Calculated properties

| crystal | symmetry | case | theory | calculated band gap [eV] | expt. |
|---|---|---|---|---|---|
| SrZrFe$_{4}$ | No. 216 | ISPIN = 1 | TPSS | 0.0 | - |
| Ga4N3As | Pmm2 | - | PBE | 0.0 | - |
| LaPbAlTiO6 | P42/mmc | -3% biaxial strain in the (001) plane, other dimensions held | HSE06 | 3.2 | - |
| CdCl2-type nickel chloride | - | (0001)-plane biaxial strain: +1% | r²SCAN | 2.2 | unstrained NiCl2 (R-3m): band gap 4.7 eV |
| In2Te5 | I4/m | - | HSE03 | 1.2 | - |
| InGa$_{3}$Al$_{2}$P$_{6}$ | No. 146 | - | vdW-DF | 1.5 | - |
| Zn4SSe2Te | I-4 | +2.25% uniaxial strain along [100], other dimensions held | HSE06@PBE | 1.9 | - |
| PtNi$_{3}$Ge$_{2}$Si$_{2}$ | No. 6 | [001] axis strained uniaxially by +2% | r²SCAN | 0.0 | - |
| H$_{2}$NiO$_{2}$ | No. 164 | - | HSE06 | 4.6 | band gap 3.5 eV (powder, UV-Vis diffuse reflectance edge) |
| InGa$_{2}$P$_{3}$ | No. 36 | [100] axis strained uniaxially by +2% | HSE06@PBE | 1.7 | - |
| Ba$_{3}$HfSn$_{2}$O$_{9}$ | No. 123 | [110] axis strained uniaxially by +0.5% | PBEsol | 1.6 | - |
| SRO | No. 140 | (001)-plane biaxial strain: -0.8% | PW91 | 0.0 | unstrained SrRuO3 (phase not stated): band gap 0 eV (metallic, no gap) |
| Cs$_{2}$TaNbO$_{6}$ | No. 123 | - | AM05 | 1.3 | - |
| CaCuGaP$_{2}$ | No. 119 | - | WC | 0.0 | - |
| AlW | No. 65 | - | PBEsol | 0.0 | - |
| ScFeCl$_{6}$ | - | 2D form, +1% equibiaxial in-plane strain | HSE06 | 3.1 | - |